Crystal & Symmetry & Case & Theory & Remark & Result & observed \\
\hline
KInBr₂ & P3̄m1 & - & LDA & doubtful: it includes the strain energy of another functional's geometry & ΔE_f -1.32 eV per atom & - \\
ordered W₀.₅Mo₀.₅Si₂ & P4/mmm & +2% [110] uniaxial strain & PBEsol & - & average volume per atom 13.5 Å3/atom & - \\
rocksalt LiCl & - & +2.4% (110) biaxial strain, out-of-plane dimension fixed & PBE+D2 & - & electron band mass 0.47 m_0 & - \\
Fe₂PtPd & Pmmm & fixed Fe₂PtNi cell & RPBE & - & net magnetization 1.64 μ_B/atom & - \\
ordered In₀.₈Al₀.₂P & R3m & - & PET-OMAD-S (machine-learned potential) & - & shear modulus (VRH average) 32.55 GPa; Young's modulus E in the Hill approximation 84.32 GPa; C11 118.1 GPa; C12 46.38 GPa; C13 39.93 GPa; C33 128.4 GPa & - \\
SiGe & P63mc & -4.5% biaxial strain in the (11-20) plane, other dimensions held & PBEsol & - & softest optical mode frequency at q = 0 (negative if unstable) 42.16 cm-1 & - \\
CaNiSnO₄ & Pnma & - & r2SCAN & - & largest single-site spin moment (m_max) 1.660 μB & - \\
orthorhombic NiGe & - & (001) biaxial strain, ε = -0.75% & PBE & - & maximum distance from Ge to its first-shell neighbors 2.525 Å; strain along the (001) plane normal 0.756 % & - \\
ordered Ta₀.₁₂₅Nb₀.₈₇₅N & Pmm2 & +4.5% [010] uniaxial strain & PW91 & - & calculated energy band gap 0.00 eV & - \\
TiHfCN & P4/mmm & - & MACE-MPA-0 (machine-learned potential) & - & ΔE_f -1.42 eV per atom & - \\
ordered Cd₀.₅Zn₀.₅O & P3m1 & - & HSE06 & - & calculated minimum direct energy gap 0.982 eV & - \\
LiNiF₄ & Cmmm & - & SevenNet-0 (machine-learned potential) & - & softest optical mode frequency at q = 0 (negative if unstable) 44.67 cm-1 & - \\
MgCuZn₂O₄ & P3m1 & - & PBEsol & - & DOS within ~0.2 eV of E_F 0.410 states/eV per atom; DOS spin polarization near E_F -43.49 %; largest single-site spin moment (m_max) 0.277 μB & - \\
ZrSSe & P3m1 & fixed SnSSe cell & LDA & - & calculated minimum direct energy gap 1.079 eV & - \\
alpha-Si₃N₄ & - & (0001) biaxial strain, ε = -1% & PBEsol & - & calculated minimum direct energy gap 4.764 eV & unstrained Si3N4 (P31c): optical gap = 5.6 eV (powder, diffuse reflectance edge) \\
TiF₂Cl₂ & Cmmm & (010) biaxial strain, ε = +0.5% & r2SCAN & - & calculated minimum direct energy gap 1.597 eV & - \\
CaH₁₂O₆Br₂ & P321 & -1% [0001] uniaxial strain & HSE06@PBE & - & calculated minimum direct energy gap 5.431 eV & - \\
CoFe & R3̄m & - & PBEsol & doubtful & net magnetization 1.88 μ_B/atom & CoFe (ordered CsCl type, Pm-3m): saturation moment per atom = 2.5 μB (298 K, atomically ordered, approximate value) \\
Sc5NiN6 & P-3m1 & - & AM05 & doubtful & DOS within ~0.4 eV of E_F 0.272 states/eV per atom; DOS spin polarization near E_F 64.07 % & - \\
FeCo₅Pt₆ & Cmmm & (001) biaxial strain, ε = +3% & PBE & - & DOS within ~0.4 eV of E_F 1.148 states/eV per atom; DOS spin polarization near E_F -61.72 %; largest single-site spin moment (m_max) 3.035 μB; average in-plane stress (tensile positive) 11.56 GPa & - \\
In2GaAs3 & P3m1 & - & PBE & - & theoretical density 5.239 g/cc; average nearest-neighbour interatomic distance 2.583 Å; length of lattice vector a 4.275 Å; cell length c 10.50 Å; average As-site bond length (4 nearest neighbors) 2.621 Å & - \\
delafossite AuAlO₂ & R3̄m & - & PBEsol & - & electron band mass 0.58 m_0 & - \\
BaNi2As2 & C2/m & - & PBEsol & - & average volume per atom 19.5 Å3/atom & - \\
Pd3Nb2Se8 & Pbam & -2% biaxial strain in the (001) plane & r2SCAN & - & average volume per atom 22.6 Å3/atom & - \\
Li₃Cu₅O₄ & C2 & fixed In₃Cu₅O₄ cell & PBEsol & doubtful: a control may not isolate what it is meant to, or may not be quite as described & electron band mass 1.72 m_0 & - \\
HfZr₂In & Fm3̄m & - & PBE & - & softest optical mode frequency at q = 0 (negative if unstable) 101.8 cm-1 & - \\
YSc₂In₂N₅ & Imm2 & - & r2SCAN+rVV10+SOC & - & electron band mass 0.32 m_0 & - \\
ordered W₀.₂₅Mo₀.₇₅S₂ & Imm2 & (010) biaxial strain, ε = -0.8% & PBE+D3(BJ) & - & calculated energy band gap 0.82 eV & - \\
wurtzite ZnTe & - & (0001) biaxial strain, ε = -1.5% & bond-order (force field) & - & average volume per atom 26.9 Å3/atom & unstrained ZnTe (P63mc): volume = 27.59 Å³/atom (diffraction) \\
alpha-cristobalite SiO₂ & - & +1% [110] uniaxial strain & Vashishta (force field) & - & average volume per atom 13.6 Å3/atom & unstrained SiO2 (P41212): volume = 14.11 Å³/atom (10 K, diffraction) \\
Be₂Ge & Fm3̄m & (110) biaxial strain, ε = +2.25% & r2SCAN & - & average volume per atom 13.3 Å3/atom & - \\
CoPtAl2 & P4/mmm & - & MACE-MPA-0 (machine-learned potential) & - & bulk modulus B_0 195 GPa & - \\